{"compound": "FrRb2I2Br", "space_group": "Cm, #8", "method": "PBEsol", "wavenumber of the lowest-lying optical phonon at the Brillouin zone centre (negative if imaginary) [cm⁻¹]": 22.29, "mean clamped-ion dielectric constant": 2.849, "mean long-wavelength refractive index": 1.688}
{"compound": "Y2ScInN4", "space_group": "Cmmm, #65", "system": "uniaxial [010] strain of -3%, laterally clamped", "method": "optB88-vdW", "strain energy Es [meV per atom]": 12.36, "σ (uniaxial, tension positive) [GPa]": -10.24}
{"compound": "InGaAl4P6", "space_group": "P3m1, #156", "method": "revPBE0", "calculated band gap Eg [eV]": 2.54}
{"compound": "CaZr2TeO8", "space_group": "Cmmm, #65", "system": "ε_biax = -3% in the (001) plane", "method": "HSE06", "mean atomic volume [Å^3/atom]": 12.2}
{"compound": "Al4N3P", "space_group": "P3m1, #156", "system": "12 GPa", "method": "r2SCAN", "lattice parameter along the a axis [Å]": 3.198, "cell length c [Å]": 10.54, "mass per unit volume [g/cc]": 3.218, "⟨dNN⟩ [Å]": 1.908, "shortest Al nearest-neighbour distance [Å]": 1.863, "longest Al–neighbour distance in the first coordination sphere [Å]": 1.915}
{"compound": "Cu2InGaS4", "space_group": "I-42m, #121", "method": "r²SCAN+D3(BJ)-ATM", "directionally averaged hole effective mass (harmonic mean) [m_0]": 0.366}
{"compound": "K2CdThTe2S2", "space_group": "P2/m, #10", "method": "rev-vdW-DF2", "remark": "doubtful: it includes the strain energy of another functional's geometry", "ΔE_mix vs. P2/m K2CdThTe4 and P2/m K2CdThS4 [meV per atom]": -7.212}
{"compound": "Ga4NP2As", "space_group": "Pmm2, #25", "method": "PBEsol", "ΔEf [eV/atom]": -0.26}
{"compound": "Ba2Nb2O7", "space_group": "C2/m, #12", "method": "r2SCAN", "wavenumber of the lowest-lying optical phonon at the Brillouin zone centre (negative if imaginary) [cm⁻¹]": 56.23}
{"compound": "MnFeB2", "space_group": "Amm2", "system": "+1.5% biaxial strain in the (001) plane", "method": "r2SCAN", "calculated band gap Eg [eV]": 0.00}
{"compound": "Co2Ni3Cu", "space_group": "P4/mmm", "method": "r²SCAN+rVV10", "mean atomic volume [Å^3/atom]": 10.6}
{"compound": "Mo3SnS7Te", "space_group": "P3m1", "system": "-0.5% uniaxial strain along [1-100]", "method": "HISS+SOC", "calculated band gap Eg [eV]": 0.00}
{"compound": "scandium oxysulfide (Sc2O2S)", "space_group": "C2/c, #15", "method": "SevenNet-l3i5 (machine-learned potential)", "mean atomic volume [Å^3/atom]": 14.2, "experiment": "Sc2O2S (P63/mmc): volume 13.43 Å³/atom (diffraction)"}
{"compound": "Ba3Mg4O7", "space_group": "Immm, #71", "method": "HSE06", "density of electronic states g(E) within roughly 0.4 eV on either side of the Fermi level [states/eV per atom]": 0.075}
{"compound": "Rb4GaBr5", "space_group": "I4, #79", "method": "PET-OMat-S (machine-learned potential)", "wavenumber of the lowest-lying optical phonon at the Brillouin zone centre (negative if imaginary) [cm⁻¹]": 25.52}
{"compound": "HfAuGa", "space_group": "F-43m, #216", "system": "ε_biax = +1% in the (001) plane", "method": "TM", "mean atomic volume [Å^3/atom]": 19.9}
{"compound": "MgCd2Ge3As6", "space_group": "C2", "method": "optB86b-vdW", "calculated band gap Eg [eV]": 0.00}
{"compound": "Th2N2Se", "space_group": "P-3m1", "method": "PBEsol", "static dielectric constant κ": 21.4}
{"compound": "CsLaSe2", "space_group": "P-3m1", "method": "RS-DDH", "calculated band gap Eg [eV]": 3.40}
{"compound": "RhNiCuSn", "space_group": "F-43m, #216", "system": "at the lattice parameters of RhNiCuGa", "method": "AM05", "remark": "doubtful", "total magnetic moment per atom [Bohr magnetons per atom]": 0.00}
{"compound": "Ru3PtCu2Al6", "space_group": "I4mm", "method": "PET-MAD-S 1.6 (machine-learned potential)", "ΔEf [eV/atom]": -0.70}
{"compound": "Sr3CaBr8", "space_group": "I4/mmm, #139", "system": "+1.5% strain applied along the [001] axis", "method": "PBEsol", "remark": "without LO-TO splitting", "ω_max(Γ) [cm⁻¹]": 154}
{"compound": "Mg2Sn2P3As", "space_group": "C2", "method": "SOGGA", "electron effective mass [m_0]": 0.11}
{"compound": "Cs2SF4Cl2", "space_group": "I4/m, #87", "method": "mBEEF", "calculated band gap Eg [eV]": 2.20}